Computed values

At the optB88-vdW level, YAg in Pm-3m shows an incompressibility of 71 GPa. When it is measured, the bulk modulus is 70.1 GPa (single crystal, from measured single-crystal elastic constants).